Simulation summary

We ran r2SCAN on MoNi3 (Pmmn) and found that its shear modulus is 97.6 GPa, its Young's modulus is 260 GPa, its Poisson ratio is 0.33, its density is 9.79 g/cm³, its hydrostatic bulk modulus is 255 GPa and its universal anisotropy index is 0.51.

We ran r²SCAN+rVV10 on BaMnSb2 (I4/mmm) and found that its shear modulus is 30.1 GPa, its Young's modulus is 73.0 GPa, its Poisson ratio is 0.21, its density is 5.96 g/cm³, its hydrostatic bulk modulus is 42.1 GPa and its universal anisotropy index is 0.22.

We ran r2SCAN on SrRhAg (Imma) and found that its shear modulus is 31.6 GPa, its Young's modulus is 84.2 GPa, its Poisson ratio is 0.33, its density is 7.93 g/cm³, its hydrostatic bulk modulus is 84.1 GPa and its universal anisotropy index is 0.47.

When C8H7N3O4 (P-1) is calculated with r²SCAN+rVV10, the shear modulus is 8.1 GPa, the Young's modulus is 21.4 GPa, the Poisson ratio is 0.31, the density is 1.71 g/cm³, the hydrostatic bulk modulus is 15.1 GPa and the universal anisotropy index is 9.4.

We ran r2SCAN on La4RuSn3 (Pmm2) and found that its shear modulus is 27.3 GPa, its Young's modulus is 70.6 GPa, its Poisson ratio is 0.29, its density is 6.94 g/cm³, its hydrostatic bulk modulus is 56.3 GPa and its universal anisotropy index is 0.40.

We ran r2SCAN on Sc4Ir3Zn (R-3m) and found that its shear modulus is 62.3 GPa, its Young's modulus is 164 GPa, its Poisson ratio is 0.32, its density is 10.1 g/cm³, its hydrostatic bulk modulus is 150 GPa and its universal anisotropy index is 0.37.

When Cs3MnBr5 (I4/mcm) is calculated with r²SCAN+U+rVV10, the shear modulus is 8.1 GPa, the Young's modulus is 20.3 GPa, the Poisson ratio is 0.26, the density is 4.10 g/cm³, the hydrostatic bulk modulus is 13.9 GPa and the universal anisotropy index is 0.74. Experimentally, Cs3MnBr5 (I4/mcm) has a density of 3.95 g/cm³ (Cs3CoCl5 type, X-ray density, X-ray powder diffraction).

When BaCoF4 (Cc) is calculated with r²SCAN+U, the shear modulus is 26.2 GPa, the Young's modulus is 68.9 GPa, the Poisson ratio is 0.31, the density is 5.04 g/cm³, the hydrostatic bulk modulus is 57.1 GPa and the universal anisotropy index is 0.81. In experiments on BaCoF4 (Cmc21), the density is 4.98 g/cm³ (single crystal).

We ran r2SCAN on La3Mg3AuIn2 (P-62m) and found that its shear modulus is 22.7 GPa, its Young's modulus is 59.4 GPa, its Poisson ratio is 0.31, its density is 6.11 g/cm³, its hydrostatic bulk modulus is 50.7 GPa and its universal anisotropy index is 1.5.

When ScAsSe (Pnma) is calculated with r2SCAN, the shear modulus is 51.2 GPa, the Young's modulus is 128 GPa, the Poisson ratio is 0.25, the density is 5.56 g/cm³, the hydrostatic bulk modulus is 82.5 GPa and the universal anisotropy index is 0.43.

When Ba3Au3Ga (C2/m) is calculated with r2SCAN, the shear modulus is 11.4 GPa, the Young's modulus is 30.5 GPa, the Poisson ratio is 0.34, the density is 8.10 g/cm³, the hydrostatic bulk modulus is 29.8 GPa and the universal anisotropy index is 0.88.

We ran r²SCAN+U on NiW3(PO4)6 (P1) and found that its shear modulus is 41.5 GPa, its Young's modulus is 101 GPa, its Poisson ratio is 0.22, its density is 4.24 g/cm³, its hydrostatic bulk modulus is 58.4 GPa and its universal anisotropy index is 1.1.

We ran r²SCAN+rVV10 on C12H8BrFO (Cc) and found that its shear modulus is 3.2 GPa, its Young's modulus is 8.8 GPa, its Poisson ratio is 0.38, its density is 1.80 g/cm³, its hydrostatic bulk modulus is 11.6 GPa and its universal anisotropy index is 2.0.

We ran r²SCAN+rVV10 on SbAsTeSe2 (R3m) and found that its shear modulus is 23.4 GPa, its Young's modulus is 57.9 GPa, its Poisson ratio is 0.23, its density is 5.97 g/cm³, its hydrostatic bulk modulus is 32.1 GPa and its universal anisotropy index is 1.8.

When CaMnSi2O6 (C2/c) is calculated with r²SCAN+U, the shear modulus is 57.9 GPa, the Young's modulus is 147 GPa, the Poisson ratio is 0.27, the density is 3.55 g/cm³, the hydrostatic bulk modulus is 101 GPa and the universal anisotropy index is 0.74. In experiments on it, the density is 3.52 g/cm³ (johannsenite) and the bulk modulus is 97.3 GPa (single crystal, high-pressure single-crystal X-ray diffraction).

We ran r2SCAN on La3IrGa3Sn2 (P-62m) and found that its shear modulus is 35.1 GPa, its Young's modulus is 88.7 GPa, its Poisson ratio is 0.26, its density is 7.85 g/cm³, its hydrostatic bulk modulus is 61.2 GPa and its universal anisotropy index is 1.2.

We ran r2SCAN on MgZrRh (Pnma) and found that its shear modulus is 41.8 GPa, its Young's modulus is 112 GPa, its Poisson ratio is 0.33, its density is 6.66 g/cm³, its hydrostatic bulk modulus is 112 GPa and its universal anisotropy index is 0.17.

When Y8As3S4 (C2/m) is calculated with r2SCAN, the shear modulus is 53.6 GPa, the Young's modulus is 133 GPa, the Poisson ratio is 0.24, the density is 4.95 g/cm³, the hydrostatic bulk modulus is 83.9 GPa and the universal anisotropy index is 0.70.

We ran r2SCAN on V5In (Cmmm) and found that its shear modulus is 78.4 GPa, its Young's modulus is 197 GPa, its Poisson ratio is 0.25, its density is 6.86 g/cm³, its hydrostatic bulk modulus is 132 GPa and its universal anisotropy index is 0.36.

We ran r2SCAN on Ni3Cu2Ga (Cmmm) and found that its shear modulus is 65.1 GPa, its Young's modulus is 175 GPa, its Poisson ratio is 0.35, its density is 9.24 g/cm³, its hydrostatic bulk modulus is 191 GPa and its universal anisotropy index is 3.9.

We ran r2SCAN on Cd3ZnO4 (Pmn21) and found that its shear modulus is 20.8 GPa, its Young's modulus is 58.9 GPa, its Poisson ratio is 0.42, its density is 6.45 g/cm³, its hydrostatic bulk modulus is 115 GPa and its universal anisotropy index is 0.05.

When CuVO3 (Im-3) is calculated with r2SCAN, the shear modulus is 110 GPa, the Young's modulus is 287 GPa, the Poisson ratio is 0.30, the density is 5.74 g/cm³, the hydrostatic bulk modulus is 242 GPa and the universal anisotropy index is 0.25.

When Sr3Cu3Zn (Cmcm) is calculated with r2SCAN, the shear modulus is 18.5 GPa, the Young's modulus is 47.7 GPa, the Poisson ratio is 0.29, the density is 4.94 g/cm³, the hydrostatic bulk modulus is 37.2 GPa and the universal anisotropy index is 0.23.

When kieserite (MgSO4·H2O) is calculated with r2SCAN, the shear modulus is 32.9 GPa, the Young's modulus is 83.1 GPa, the Poisson ratio is 0.26, the density is 2.58 g/cm³, the hydrostatic bulk modulus is 53.1 GPa and the universal anisotropy index is 0.89. Experiment gives it a density of 2.57 g/cm³ and a bulk modulus of 48.1 GPa (high-pressure XRD).

When Ba2TaWO6 (Fm-3m) is calculated with r²SCAN+U, the shear modulus is 96.0 GPa, the Young's modulus is 243 GPa, the Poisson ratio is 0.27, the density is 8.77 g/cm³, the hydrostatic bulk modulus is 173 GPa and the universal anisotropy index is 0.34.

We ran r2SCAN on Ni3GaB (P63/mmc) and found that its shear modulus is 69.7 GPa, its Young's modulus is 188 GPa, its Poisson ratio is 0.35, its density is 8.23 g/cm³, its hydrostatic bulk modulus is 202 GPa and its universal anisotropy index is 0.94.

We ran r2SCAN on LiGdO2 (Pnma) and found that its shear modulus is 56.9 GPa, its Young's modulus is 147 GPa, its Poisson ratio is 0.29, its density is 6.30 g/cm³, its hydrostatic bulk modulus is 119 GPa and its universal anisotropy index is 0.26.

When La2NiRhSi4 (Amm2) is calculated with r2SCAN, the shear modulus is 58.6 GPa, the Young's modulus is 150 GPa, the Poisson ratio is 0.28, the density is 6.16 g/cm³, the hydrostatic bulk modulus is 111 GPa and the universal anisotropy index is 0.31.

We ran r2SCAN on Li5TaO5 (C2/c) and found that its shear modulus is 47.6 GPa, its Young's modulus is 120 GPa, its Poisson ratio is 0.26, its density is 4.34 g/cm³, its hydrostatic bulk modulus is 81.7 GPa and its universal anisotropy index is 0.74.

We ran r2SCAN on TmRu3B2 (P6/mmm) and found that its shear modulus is 113 GPa, its Young's modulus is 293 GPa, its Poisson ratio is 0.30, its density is 10.6 g/cm³, its hydrostatic bulk modulus is 242 GPa and its universal anisotropy index is 0.17.

When C36H16N4O2 (P-1) is calculated with r²SCAN+rVV10, the shear modulus is 5.4 GPa, the Young's modulus is 14.5 GPa, the Poisson ratio is 0.34, the density is 1.66 g/cm³, the hydrostatic bulk modulus is 14.2 GPa and the universal anisotropy index is 6.8.

We ran r2SCAN on Hf3ZrAs2P2 (P3m1) and found that its shear modulus is 84.9 GPa, its Young's modulus is 212 GPa, its Poisson ratio is 0.25, its density is 9.21 g/cm³, its hydrostatic bulk modulus is 141 GPa and its universal anisotropy index is 0.67.